Calculations on Al2Se5 [I4/m] (+2% uniaxial strain along [100]) with AM05 yield a volume of 25 Å³ per atom.
With SevenNet-0 (machine-learned potential), we obtain for tetragonal PtGeSi [P4/nmm] a volume of 17 Å³ per atom.
With DFT-r2SCAN, we obtain for orthorhombic Zr$_2$TiGeO$_8$ [Pmmm] a volume of 11 Å³ per atom.
With HSE06+D3(BJ), we obtain for rhombohedral Zn$_2$SiGeSe$_6$ [R3] a volume of 21 Å³ per atom.
With DFT-HSE06, we obtain for Mg2NbPd3 [P4/mmm] a volume of 16 Å³ per atom.
With optB88-vdW, we obtain for 2H-ZnSe a volume of 24 Å³ per atom. Experiment gives ZnSe (P63mc) a volume of 22.39 Å³/atom (diffraction).
With PET-OMat-S (machine-learned potential), we obtain for orthorhombic intermetallic MgAuZn [Imma] a volume of 18 Å³ per atom.
With DFT-PBEsol, we obtain for rhombohedral B$_2$NP [R3m] (biaxially strained by +4.5% in the (10$\bar{1}$0) plane) a volume of 9 Å³ per atom.
Calculations on monoclinic ordered In$_{0.75}$Al$_{0.25}$Sb [Pm] with r2SCAN+D3(BJ) yield a volume of 33 Å³ per atom.
Calculations on orthorhombic MgZn$_3$Se$_3$Te [Pmm2] with TPSS yield a volume of 25 Å³ per atom.
With DFT-PBEsol, we obtain for 2-MnP$_4$ [P$\bar{1}$] (biaxially strained by -2% in the (010) plane) a volume of 14 Å³ per atom. Measurements on unstrained MnP4 (P-1) find a volume of 14.61 Å³/atom (diffraction).
With r2SCAN+rVV10, we obtain for monoclinic BiSBr [P2$_1$/m] a volume of 30 Å³ per atom. As measured, BiSBr (Pnma) has a volume of 26.00 Å³/atom (diffraction).
Calculations on orthorhombic GaAs (gallium arsenide) [Cmc2$_1$] with DFT-r2SCAN yield a volume of 23 Å³ per atom. In experiments on GaAs (F-43m), the volume is 22.59 Å³/atom (diffraction).
Calculations on rhombohedral In$_3$Al$_2$As$_4$Sb [R3m] with optB88-vdW yield a volume of 29 Å³ per atom.
With optB88-vdW, we obtain for cubic ordered Hf$_{0.5}$Zr$_{0.5}$Re$_2$ [F$\bar{4}$3m] a volume of 17 Å³ per atom.
With DFT-PBEsol, we obtain for rhombohedral MgCd$_2$ZnSe$_4$ (magnesium cadmium zinc selenide) [R3m] a volume of 26 Å³ per atom.
Calculations on rhombohedral MgCu$_2$Te$_2$ (magnesium copper telluride) [R$\bar{3}$m] with DFT-HSE06 yield a volume of 22 Å³ per atom.
Calculations on ZrNiCuAl [F-43m] with HISS yield a volume of 14 Å³ per atom.
With DFT-r2SCAN, we obtain for orthorhombic AgTlSSe [I2$_1$2$_1$2$_1$] a volume of 27 Å³ per atom.
With optB88-vdW, we obtain for trigonal Sn$_4$TiS$_4$Se$_6$ [P3m1] a volume of 25 Å³ per atom.
With DFT-PBEsol, we obtain for cubic intermetallic TaRu$_2$In [Fm$\bar{3}$m] a volume of 16 Å³ per atom.
Calculations on orthorhombic intermetallic Al$_2$Cu [Pmmm] with DFT-r2SCAN yield a volume of 14 Å³ per atom. When Al2Cu (I4/mcm) is measured, the volume is 14.96 Å³/atom (diffraction).
With r2SCANh+SOC, we obtain for rhombohedral Pb$_3$CdS$_2$Se$_2$ [R3m] (-4.5% axial strain in the [11$\bar{2}$0] direction) a volume of 26 Å³ per atom.
Calculations on rhombohedral intermetallic Mg$_5$Ga [R32] with DFT-PBEsol yield a volume of 21 Å³ per atom.
With DFT-r2SCAN, we obtain for MnFe [Cmmm] (remark: doubtful) a volume of 14 Å³ per atom.
Calculations on Cu2ZnCl4 [P-42m] with DFT-r2SCAN yield a volume of 21 Å³ per atom.
Calculations on rhombohedral CaNi$_4$O$_8$ (calcium nickel oxide) [R$\bar{3}$m] with PET-OMat-S (machine-learned potential) yield a volume of 12 Å³ per atom.
With DFT-HSE06, we obtain for monoclinic PtGeSTe [C2/m] a volume of 21 Å³ per atom.
Calculations on orthorhombic MgSc$_2$O$_4$ (magnesium scandium oxide) [Cmcm] with DFT-r2SCAN yield a volume of 11 Å³ per atom.
Calculations on orthorhombic intermetallic Mg$_2$MnHf$_3$Ir$_6$ [Immm] with BEEF-vdW yield a volume of 16 Å³ per atom.
With PET-OMat-S (machine-learned potential), we obtain for orthorhombic Ag$_2$GeTe$_3$ [Cmc2$_1$] a volume of 32 Å³ per atom.
Calculations on orthorhombic intermetallic AuInSn [Pmn2$_1$] with r2SCAN+SOC yield a volume of 25 Å³ per atom.